crystal  symmetry  system  experiment  method  remark  result
tetragonal double perovskite GaSr2SbO6  -  substitutional sodium on the strontium site  -  the study of a defect (r²SCAN, against HSE06's band edges, with one trapped carrier's self-interaction removed)  -  mid-gap defect formation energy in the most favourable chemical-potential limit 1.36 eV
Rh3Ca2Si (0001) surface  R-3m  -  -  r²SCAN  -  work function Φ 2.56 eV
Ga27Cs8As19  R3  -  -  r²SCAN+rVV10  -  mean atomic volume 23.9 Å³ per atom
Al2Co3Sc3Te  P4/nmm  -  -  PBEsol  -  modulus of elasticity in shear 49 GPa; modulus of elasticity 128 GPa
BaNb2O4  P63/mmc  -  -  r²SCAN  -  mean atomic volume 14.4 Å³ per atom
Hf2SiAs3  P-4m2  -  -  r²SCAN+rVV10  -  magnetization M 0.00 μB/atom
LaYO3  Pnma  -  -  HSE06  -  E_f -3.51 eV atom⁻¹
LiBi2Te4  R-3m  -  -  r²SCAN+rVV10  -  ρ 7.13 g/cc; signed distance to the hull of all other phases (positive above) 68 meV/atom; cohesive energy 2.77 eV atom⁻¹; density of states at the Fermi level 0.64 per eV per atom
RhKGeSeS3  R-3  -  -  HSE06  -  calculated direct gap E_g^dir 2.23 eV; calculated band gap including spin-orbit coupling 2.12 eV
ZrBeTe  P-3m1  -  -  r²SCAN+rVV10  -  modulus of elasticity in shear 29 GPa; modulus of elasticity 74 GPa
GaAuMg (100) surface  Pnma  -  -  r²SCAN  -  work function Φ 3.57 eV
SnCo  P6/mmm  -  -  r²SCAN  -  ρ 8.62 g/cc; signed distance to the hull of all other phases (positive above) 52 meV/atom; cohesive energy 3.94 eV atom⁻¹; density of states at the Fermi level 0.51 per eV per atom
rocksalt CsF  -  -  volume 27.11 Å³/atom (diffraction)  r²SCAN+rVV10  -  mean atomic volume 26.4 Å³ per atom
Al2Co6Fe14MnCr  Pmm2  -  -  r²SCAN  -  ρ 7.56 g/cc; cohesive energy 4.63 eV atom⁻¹; density of states at the Fermi level 0.483 per eV per atom
Ta9O25As  I-4  -  -  an optimally tuned hybrid (PBE-based)  -  optimally tuned α_SR 24.5 %; spread Ω of the Wannier function used in the optimal tuning 1.18 Å²
Ru2Zr8N5  P-3m1  -  -  r²SCAN  the magnetic order is undecided  maximum on-site magnetic moment 0.17 Bohr magnetons; spontaneous magnetization 0.02 T; absolute value of the spin polarization at E_F 3 %; energy change from FM to the most stable non-FM ordering 0.0 meV per magnetic atom
Pt7Co5  Cm  -  -  r²SCAN  -  maximum on-site magnetic moment 2.23 Bohr magnetons; spontaneous magnetization 0.89 T; absolute value of the spin polarization at E_F 42 %; energy change from FM to the most stable non-FM ordering 20 meV per magnetic atom
SiI2  Pnma  (201) surface  -  r²SCAN+rVV10  -  surface energy 0.13 J m⁻²
Hf3Th2  Cmcm  -  -  r²SCAN  -  calculated energy gap 0.00 eV
langbeinite-type W3Mg2Cs2O12  -  -  -  r²SCAN  -  E_f -2.56 eV atom⁻¹
CdPtO4H2  C2/c  -  -  r²SCAN+rVV10  -  magnetization M 0.00 μB/atom
AlBiBa2S5 (011) surface  Pnma  -  -  r²SCAN+rVV10  -  surface energy 0.42 J m⁻²
Bi2SeS3  Cmc21  (132) surface  -  r²SCAN+rVV10  -  surface energy 0.48 J m⁻²
H4Si3O4  I-42d  -  -  r²SCAN+D4  -  ρ 1.56 g/cc; signed distance to the hull of all other phases (positive above) 62 meV/atom
GaCsSe2  C2/m  -  -  r²SCAN+rVV10  -  ρ 4.49 g/cc; signed distance to the hull of all other phases (positive above) 38 meV/atom; cohesive energy 3.45 eV atom⁻¹
Ga8O11F2  C2/m  -  -  r²SCAN+rVV10  -  ρ 5.80 g/cc; signed distance to the hull of all other phases (positive above) 22 meV/atom; cohesive energy 4.92 eV atom⁻¹
Cd2Cs2O3  P2_1/m  -  -  r²SCANh  -  E_f -1.22 eV atom⁻¹
GeMoO5  P4/n  -  -  r²SCAN+U+rVV10  -  magnetization M 0.00 μB/atom
Ti4Ir2O  Fd-3m  (111) surface  -  r²SCAN  -  surface energy 2.29 J m⁻²
Li4KCsSe2S  P4/nmm  -  -  HSEsol  -  magnetization M 0.00 μB/atom
TlBaMg2VO4(PO4)2  P-3  -  -  HSE06  -  calculated direct gap E_g^dir 3.81 eV; calculated band gap including spin-orbit coupling 3.80 eV
V5As4  I4/m  -  -  r²SCAN  the magnetic order is undecided  maximum on-site magnetic moment 0.39 Bohr magnetons; spontaneous magnetization 0.00 T; absolute value of the spin polarization at E_F 0.00 %; energy change from FM to the most stable non-FM ordering -1 meV per magnetic atom